Computed values

Within mBJ, CdSnO3 (C2/m) is found to have a calculated Eg^dir of 2.294 eV. As measured, CdSnO3 (Pnma) has a band gap of 3.0 eV (powder).
MgZnSiO4 (I2_12_12_1) (+1.5% uniaxial deformation along [010], cell otherwise fixed) was studied in PBEsol, where its calculated Eg^dir equals 3.430 eV.
CdHg2Zn5S8 (Pm) was studied in PBE0@PBE, where its calculated Eg^dir equals 2.840 eV.
Si2CN4 (Aea2) (under biaxial strain of -2.4% in the (001) plane) was studied in HSE06@PBE, where its calculated Eg^dir equals 5.992 eV.